DFT results

intermetallic IrCuIn$_2$ (Pmmm) | PET-MAD-S 1.6 (machine-learned potential) | heat of formation: 0.0 eV/atom
Be$_2$Cd$_2$HgSe$_5$ (beryllium cadmium mercury selenide) (R3m) | r2SCAN meta-GGA (remark: without LO-TO splitting) | highest optical phonon frequency at Γ: 552 cm^-1
SnHfO$_3$ (tin hafnium oxide) (Pm$\bar{3}$m) | MACE-MPA-0 (machine-learned potential) | heat of formation: -2.6 eV/atom
NiF$_3$ (nickel trifluoride) (R$\bar{3}$c), lattice fixed to that of PdF$_3$ | DFT (PBEsol) | lowest optical phonon frequency at Γ (imaginary shown as negative): -724.7 cm^-1
Sc$_3$GeSe$_2$ (Immm), uniaxial strain ∥ [100]: +3% | rSCAN | cell volume per atom: 21 Å^3/atom
ScZrTaO6 (P42nm) | MACE-MPA-0+D3(BJ) (machine-learned potential) | bulk modulus B: 200 GPa
wurtzite beryllium sulfide, at p = 16 GPa | DFT-LDA | cell volume per atom: 12 Å^3/atom
Rb$_2$In$_4$IClBr$_4$ (Cmmm) | r2SCAN meta-GGA | hole effective mass (harmonic mean over directions): 0.524 m₀ | highest Gamma-point phonon wavenumber of the calculated cell: 134.7 cm^-1
TaS (P-6m2) | r2SCAN meta-GGA (remark: without LO-TO splitting) | highest optical phonon frequency at Γ: 346 cm^-1
Ga$_3$AsBi$_2$ (P3m1) | optPBE-vdW | N(E) within ~0.2 eV of E$_F$: 0.143 states/eV per atom
AlSn3Cu2 (Fmm2), -2.4% uniaxial strain along [010] | DFT (PBEsol) | N(E) within ~0.2 eV of E$_F$: 0.357 states/eV per atom | energy relative to the unstrained structure: 3.276 meV atom⁻¹ | σ (uniaxial, tension positive): -2.296 GPa
V4CN (P-3m1) | r2SCAN meta-GGA | heat of formation: -0.8 eV/atom
L21 MnCo$_2$Al, +1.6% (001) biaxial strain | r2SCAN meta-GGA (remark: without LO-TO splitting) | highest optical phonon frequency at Γ: 354 cm^-1
rutile vanadium dioxide, at p = 5 GPa | HSE12s | net magnetic moment μ: 0.3 μB/atom
Ba2TaO4 (I4/mmm) | HSE06 hybrid DFT | bulk modulus B: 116 GPa
Cu$_2$CdGeS$_2$Se$_2$ (C2) | DFT (PBEsol) | lowest optical phonon frequency at Γ (imaginary shown as negative): 51.14 cm^-1
Hf$_3$GeC (Cmcm) | r2SCAN meta-GGA | N(E) within ~0.2 eV of E$_F$: 0.450 states/eV per atom
β-platinum dioxide | DFT (PBEsol) | G$_{VRH}$: 92.85 GPa | Hill Young's modulus E$_H$: 245.5 GPa | isotropic Poisson ratio (VRH): 0.322 | longitudinal wave velocity of the polycrystalline aggregate: 5.477 km/s | shear sound speed (polycrystalline): 2.805 km/s | θ$_D$ from elastic constants: 425.2 K
AuSnSb$_2$ (gold tin antimonide) (Cmmm) | r2SCAN meta-GGA (remark: without LO-TO splitting) | highest optical phonon frequency at Γ: 130 cm^-1
Na$_3$TeF (Pm$\bar{3}$m) | DFT (PBEsol) | total (electronic + ionic) dielectric constant: 10
Mo$_2$C (dimolybdenum carbide) (P$\bar{3}$m1) | HSE06 hybrid DFT (remark: doubtful: it includes the strain energy of another functional's geometry) | heat of formation: -0.1 eV/atom [observed: Mo2C (β, hexagonal, P63/mmc): formation enthalpy -46 kJ/mol (298 K)]
Sc$_6$TeO$_{12}$ (R$\bar{3}$) | r2SCAN meta-GGA | unit cell dimension a: 9.253 angstrom | c: 8.735 angstrom | theoretical density: 4.533 g/cm^3 | average nearest-neighbor distance: 1.996 angstrom [observed: a = 9.245, c = 8.734 Å (rhombohedral, 298 K, powder XRD)]
intermetallic SrRhSn (P4/nmm) | r2SCAN meta-GGA | cell volume per atom: 26 Å^3/atom
Ta$_3$Mn$_3$Ir$_3$Al$_2$Tl (Imm2), -2.25% biaxial strain in (001), no Poisson relaxation | r2SCAN+rVV10+SOC | computed minimum direct energy gap: 0.579 eV
Pd2In2Sn (P-3m1) | DFT-LDA | N(E) within ~0.2 eV of E$_F$: 0.287 states/eV per atom
intermetallic Y$_2$ZnIn (P4/mmm) | SOGGA | cell volume per atom: 23 Å^3/atom
BaPdAlGa (R3m) | PET-MAD-S 1.6 (machine-learned potential) | G$_{VRH}$: 25.10 GPa | Hill Young's modulus E$_H$: 65.98 GPa | elastic constant C$_{11}$: 121.2 GPa | elastic constant C$_{12}$: 64.98 GPa | elastic constant C$_{13}$: 24.43 GPa | elastic constant C$_{33}$: 85.87 GPa
Ca$_4$Pt$_2$FeNiN$_2$ (I4/mmm) | DFT-LDA (remark: doubtful: it includes the strain energy of another functional's geometry) | enthalpy of mixing ΔH$_{mix}$ from the P4/mmm end members Ca$_2$PtNiN and Ca$_2$PtFeN: -49.06 meV atom⁻¹
Cs$_2$NaIrCl$_6$ (cesium sodium iridium chloride) (Fm$\bar{3}$m), ε = +1.6% along [110], all other strain components zero | rev-vdW-DF2 | energy relative to the unstrained structure: -2.456 meV atom⁻¹ | σ (uniaxial, tension positive): 0.643 GPa
TlGaCl$_5$F (P1) | PET-MAD-S 1.6 (machine-learned potential) | G$_{VRH}$: 16.83 GPa | Hill Young's modulus E$_H$: 42.75 GPa | highest Gamma-point phonon wavenumber of the calculated cell: 444.3 cm^-1 | enthalpy of mixing ΔH$_{mix}$ from the R$\bar{3}$ end members TlGaF$_6$ and TlGaCl$_6$: 30.07 meV atom⁻¹ | isotropic Poisson ratio (VRH): 0.270 | longitudinal wave velocity of the polycrystalline aggregate: 3.480 km/s
CoPtGe (F-43m) | DFT-LDA (remark: without LO-TO splitting) | highest optical phonon frequency at Γ: 272 cm^-1
CsKRb2Mg4As4 (I4mm) | r2SCAN meta-GGA | total (electronic + ionic) dielectric constant: 11